Simulation summary

Calculations on ordered Mg0.75Zn0.25O in No. 12 (C2/m order with 42% unlike pairs) with TPSS yield a calculated E_gap of 3.12 eV.

Calculations on ordered Hf0.5Zr0.5O2 in No. 115 with HSE06+D3(BJ) yield a calculated E_gap of 5.95 eV.

With DFT-HSE06, we obtain for Mg2Cd2SeTe3 in Amm2 (+2% uniaxial strain along [001], other dimensions held) a calculated E_gap of 1.86 eV.

Calculations on SnSi5C6 in P3m1 (+2.4% biaxial strain in the (0001) plane) with GW (G0W0@PBEsol) yield a calculated E_gap of 1.81 eV.

With PBE0, we obtain for epsilon-FeSi in P213 (+1% biaxial strain in the (111) plane) a calculated E_gap of 2.28 eV. Measurements on unstrained FeSi (cubic B20, P213) find a band gap of 0.07 eV (single crystal, infrared reflectivity).

With r2SCAN+rVV10, we obtain for GaSb3STe5 in No. 160 a calculated E_gap of 0.00 eV.

With DFT-r2SCAN, we obtain for an atomically thin sheet of GeSb2STe3 (-1.6% uniaxial strain along a shortest lattice vector) a calculated E_gap of 0.43 eV.

Calculations on Ta2VRu3Si3 in No. 38 with SCAN yield a calculated E_gap of 0.00 eV.

Calculations on MnCdB4H16 in No. 35 with DFT-HSE06 yield a calculated E_gap of 4.42 eV.

Calculations on InGaN2 in P-4m2 with GW (G0W0@PBE) yield a calculated E_gap of 0.90 eV. In the lab, In0.5Ga0.5N (alloy, wurtzite, P63mc) shows a band gap of 1.75 eV (film, 295 K, optical absorption).

Calculations on RhGe (rhodium germanide) in No. 62 (+0.8% uniaxial strain along [100]) with DFT-r2SCAN yield a calculated E_gap of 0.00 eV. In the lab, unstrained RhGe (Pnma) shows a band gap of 0 eV (a metal, no gap).

With r2SCAN+D3(BJ), we obtain for In (indium) in No. 220 (-3% biaxial strain in the (001) plane) a calculated E_gap of 0.00 eV. As measured, unstrained In (I4/mmm) has a band gap of 0 eV (a metal, no gap).